Calculated properties

Calculations on HfTiMo2 in Fm-3m with r2SCAN yield a volume of 16.9 Å³/atom.

With r2SCAN, we obtain for B6N5Sb in No. 25 a volume of 7.7 Å³/atom.

Calculations on HfAlC2 in No. 123 with HISS yield a volume of 11.4 Å³/atom.

Calculations on rock salt CdS with PET-OMat-S (machine-learned potential) yield a volume of 20.9 Å³/atom. Experiment gives CdS (F-43m) a volume of 24.81 Å³/atom (diffraction).

With SCAN, we obtain for BaCdSe2 in No. 194 a volume of 28.8 Å³/atom.

Calculations on Ti2WMoS2Se6 in No. 25 (+1% biaxial strain in the (010) plane) with r2SCAN+D3(BJ) yield a volume of 20.8 Å³/atom.

Calculations on rhombohedral LaFeO3 in R-3c (+2.4% biaxial strain in the (0001) plane) with r2SCAN+rVV10 yield a volume of 12.5 Å³/atom. As measured, unstrained LaFeO3 (Pnma) has a volume of 12.14 Å³/atom (275 K, diffraction).

Calculations on LaNiSb in F-43m with PBEsol yield a volume of 23.1 Å³/atom.

With r2SCAN, we obtain for Al4PAs2Sb in No. 82 a volume of 23.7 Å³/atom.

With PBEsol, we obtain for SnPb3Te4 in No. 221 a volume of 32.8 Å³/atom.

With SevenNet-l3i5 (machine-learned potential), we obtain for TiRh2Ni in No. 123 a volume of 13.7 Å³/atom.

With PBEsol, we obtain for Cu2SiTe3 in No. 8 a volume of 25.4 Å³/atom.

With r2SCAN+rVV10, we obtain for W2C in No. 166 a volume of 12.3 Å³/atom.

Calculations on MoCo in No. 51 with PBEsol yield a volume of 12.5 Å³/atom.

With PBEsol, we obtain for CdSnSeO6 in No. 149 a volume of 12.2 Å³/atom.

With r2SCAN+D3(BJ), we obtain for Nb4S3Se5 in No. 156 (+1.2% uniaxial strain along [1-100]) a volume of 21.4 Å³/atom.